Formula; Symmetry; Case; Functional; Remark; Result; lab value
TiSn2S2Se4; P3m1; -1% uniaxial strain along [11-20]; PBE+D3(BJ); -; "cell length a 3.671 Å; unit-cell edge length c 17.78 Å; calculated density 5.357 g/cm3; average nearest-neighbor distance 2.612 Å; smallest first-neighbour distance of sulfur 2.577 Å; maximum first-shell bond length around sulfur 2.591 Å"; -
BaHgF₂Cl₂; R3̄m; -; PBEsol; -; "cell length a 5.195 Å; unit-cell edge length c 19.34 Å; calculated density 4.925 g/cm3; average nearest-neighbor distance 2.397 Å"; -
RhCoAs; Pnma; -; PBE; -; "cell length a 5.952 Å; b-axis lattice constant 3.787 Å; unit-cell edge length c 7.009 Å; calculated density 9.954 g/cm3; average nearest-neighbor distance 2.360 Å; smallest first-neighbour distance of arsenic 2.303 Å"; a = 5.918, b = 3.746, c = 7.029 Å (diffraction, on the paper's own axes)
InAlNSb; R3m; -2.25% uniaxial deformation along [11̄00]; PBE; -; "cell length a 3.885 Å; unit-cell edge length c 19.97 Å; calculated density 5.206 g/cm3; average nearest-neighbor distance 2.165 Å; smallest first-neighbour distance of nitrogen 1.866 Å; maximum first-shell bond length around nitrogen 1.866 Å"; -
beta-InSe; -; +1% (0001) biaxial strain; PBE+D3(BJ); -; "cell length a 4.067 Å; unit-cell edge length c 16.62 Å; calculated density 5.405 g/cm3; average nearest-neighbor distance 2.668 Å; smallest first-neighbour distance of selenium 2.668 Å; maximum first-shell bond length around selenium 2.668 Å"; "unstrained InSe (P63/mmc): a = 4, c = 16.62 Å (powder, X-ray diffraction); unstrained InSe (hexagonal, P63/mmc): density 5.55 g/cm³"
CaMg₂Bi₂; P3̄m1; -0.5% uniaxial deformation along [11̄00]; PBEsol; -; "cell length a 4.719 Å; unit-cell edge length c 7.601 Å; calculated density 5.721 g/cm3; average nearest-neighbor distance 2.981 Å; smallest first-neighbour distance of magnesium 2.909 Å; maximum first-shell bond length around magnesium 2.974 Å"; "unstrained CaMg2Bi2 (Al2CaSi2 type, P-3m1): density 5.8 g/cm³ (direct density measurement); unstrained CaMg2Bi2 (trigonal CaAl2Si2-type, P-3m1): a = 4.724 Å (300 K, powder XRD)"
Cu; Fm3̄m; +2.4% uniaxial deformation along [111]; LDA; -; "cell length a 3.538 Å; calculated density 9.536 g/cm3; average nearest-neighbor distance 2.476 Å; smallest first-neighbour distance of copper 2.476 Å; maximum first-shell bond length around copper 2.527 Å; average lateral strain -0.631 %"; "unstrained Cu (Fm-3m): density 8.933 g/cm³ (polycrystal, drawn wire); unstrained Cu (fcc, Fm-3m): a = 3.62 Å"
Si₃C₂Ge; Cm; -0.8% (001) biaxial strain; PBEsol; -; "cell length a 14.42 Å; b-axis lattice constant 3.108 Å; unit-cell edge length c 7.048 Å; calculated density 3.900 g/cm3; average nearest-neighbor distance 1.971 Å; smallest first-neighbour distance of carbon 1.872 Å"; -
Mg3SSe2; P3m1; -1% uniaxial strain along [11-20]; PBE; -; "cell length a 4.167 Å; unit-cell edge length c 10.24 Å; calculated density 2.857 g/cm3; average nearest-neighbor distance 2.523 Å; smallest first-neighbour distance of magnesium 2.464 Å; maximum first-shell bond length around magnesium 2.592 Å"; -
CoPt₂RuSi₄; Pm; -; r2SCAN; -; "cell length a 5.430 Å; b-axis lattice constant 3.317 Å; unit-cell edge length c 6.130 Å; calculated density 9.964 g/cm3; average nearest-neighbor distance 2.348 Å; angle between the a and c axes of the conventional cell 90.61 deg"; -
α-LiAlO₂; R3̄m; +2.4% uniaxial deformation along [11̄00]; PBE; -; "cell length a 2.877 Å; unit-cell edge length c 14.34 Å; calculated density 3.245 g/cm3; average nearest-neighbor distance 1.976 Å; smallest first-neighbour distance of aluminum 1.928 Å; maximum first-shell bond length around aluminum 1.969 Å"; "unstrained LiAlO2 (R-3m): a = 2.8, c = 14.216 Å (powder, X-ray diffraction); unstrained LiAlO2 (α, R-3m): density 3.4 g/cm³ (theoretical density)"
K₅AgSe₃; P6̄2m; -; PBEsol; -; "cell length a 8.801 Å; unit-cell edge length c 4.776 Å; calculated density 2.800 g/cm3; average nearest-neighbor distance 2.953 Å"; -
MnCo₃; P4/mmm; +2% (001) biaxial strain; PBEsol; -; "cell length a 2.836 Å; unit-cell edge length c 5.573 Å; calculated density 8.582 g/cm3; average nearest-neighbor distance 2.433 Å; smallest first-neighbour distance of cobalt 2.423 Å; maximum first-shell bond length around cobalt 2.462 Å"; -
HfWO₅; Pmn2₁; at 10 gigapascals; PBE; -; "cell length a 3.797 Å; b-axis lattice constant 3.865 Å; unit-cell edge length c 13.11 Å; calculated density 7.633 g/cm3; average nearest-neighbor distance 1.885 Å; smallest first-neighbour distance of hafnium 1.954 Å"; -
HfCd₂; P6₃/mmc; -1% (0001) biaxial strain; PBEsol; -; "cell length a 5.538 Å; unit-cell edge length c 8.989 Å; calculated density 11.22 g/cm3; average nearest-neighbor distance 2.881 Å; smallest first-neighbour distance of cadmium 2.680 Å; maximum first-shell bond length around cadmium 3.229 Å"; -
KC; I41/acd; -; PBEsol; -; "cell length a 7.506 Å; unit-cell edge length c 14.34 Å; calculated density 1.681 g/cm3; average nearest-neighbor distance 2.114 Å; shortest interatomic distance involving K 2.962 Å"; a = 7.594, c = 14.664 Å (298 K, powder X-ray diffraction), density 1.62 g/cm³ (X-ray)
ZnTlGaO₄; R3m; +1% uniaxial deformation along [112̄0]; PBE; -; "cell length a 3.427 Å; unit-cell edge length c 26.21 Å; calculated density 7.487 g/cm3; average nearest-neighbor distance 2.021 Å; smallest first-neighbour distance of zinc 2.003 Å; maximum first-shell bond length around zinc 2.045 Å"; -
AlBN₂; P3m1; at 8 gigapascals; rev-vdW-DF2; -; "cell length a 2.757 Å; unit-cell edge length c 13.82 Å; calculated density 3.605 g/cm3; average nearest-neighbor distance 1.656 Å; smallest first-neighbour distance of aluminum 1.793 Å; maximum first-shell bond length around aluminum 1.861 Å"; -
HfFePd; P6̄2c; -; PBE; -; "cell length a 7.190 Å; unit-cell edge length c 6.641 Å"; -
BaZrAu4Al4; P4mm; at 6 GPa; PBE; -; "cell length a 4.315 Å; unit-cell edge length c 10.48 Å; calculated density 9.570 g/cm3; average nearest-neighbor distance 2.648 Å; smallest first-neighbour distance of zirconium 3.249 Å; maximum first-shell bond length around zirconium 3.271 Å"; -
Co₂Ni₂SiGe; P3m1; at 2.5 gigapascals; PBEsol; -; "cell length a 3.888 Å; unit-cell edge length c 4.916 Å; calculated density 8.671 g/cm3; average nearest-neighbor distance 2.308 Å"; -
Tm₂Ni₅B₄; Fmmm; -; PBE; -; "cell length a 4.929 Å; b-axis lattice constant 8.983 Å; unit-cell edge length c 11.35 Å"; -
Ag₉In₂Sn; P2/m; -; PBEsol; doubtful: the k-mesh, or the interpolation on it, may be too coarse; "cell length a 5.856 Å; b-axis lattice constant 4.184 Å; unit-cell edge length c 9.217 Å"; -
CuCo₂BiO₄; C2/m; at 20 gigapascals; PBEsol; -; "cell length a 12.39 Å; b-axis lattice constant 2.848 Å; unit-cell edge length c 4.660 Å; calculated density 9.262 g/cm3; average nearest-neighbor distance 1.914 Å; smallest first-neighbour distance of copper 2.048 Å"; -
CsFeNiF5; Imma; -; PBE+U; -; "cell length a 6.568 Å; b-axis lattice constant 7.601 Å; unit-cell edge length c 10.77 Å"; -
SnGe₆Si; Cm; -3% (001) biaxial strain; PBEsol; -; "cell length a 14.65 Å; b-axis lattice constant 3.940 Å; unit-cell edge length c 7.082 Å; calculated density 5.267 g/cm3; average nearest-neighbor distance 2.422 Å; smallest first-neighbour distance of tin 2.518 Å"; -
WSSe; P6̄m2; at 1.5 gigapascals; PBE+D3(BJ); -; "cell length a 3.200 Å; unit-cell edge length c 24.53 Å; calculated density 9.003 g/cm3; average nearest-neighbor distance 2.456 Å; smallest first-neighbour distance of selenium 2.518 Å; maximum first-shell bond length around selenium 2.524 Å"; -
Sb₃O₇F; Cmmm; -1% (010) biaxial strain; PBE; -; "cell length a 6.442 Å; b-axis lattice constant 11.02 Å; unit-cell edge length c 3.794 Å; calculated density 6.119 g/cm3; average nearest-neighbor distance 1.974 Å; smallest first-neighbour distance of oxygen 1.897 Å"; -
Rb4TiPtF12; P-3m1; -; PBEsol; -; "cell length a 5.911 Å; unit-cell edge length c 9.569 Å; calculated density 4.661 g/cm3; average nearest-neighbor distance 2.145 Å"; -
Mg₂ZnO₃; I4/mmm; -; PBEsol; -; "cell length a 2.996 Å; unit-cell edge length c 12.68 Å; calculated density 4.728 g/cm3; average nearest-neighbor distance 2.105 Å; smallest first-neighbour distance of zinc 2.119 Å; maximum first-shell bond length around zinc 2.132 Å"; -
Sn2SiGeO8; Cmmm; at 4 GPa; PBEsol; -; "cell length a 6.321 Å; b-axis lattice constant 6.442 Å; unit-cell edge length c 5.990 Å; calculated density 6.346 g/cm3; average nearest-neighbor distance 1.853 Å; smallest first-neighbour distance of silicon 1.774 Å"; -
Zr₂VN₃; C2/m; +2% (001) biaxial strain; PBEsol; -; "cell length a 13.56 Å; b-axis lattice constant 3.214 Å; unit-cell edge length c 3.207 Å; calculated density 6.730 g/cm3; average nearest-neighbor distance 2.131 Å; smallest first-neighbour distance of nitrogen 2.110 Å"; -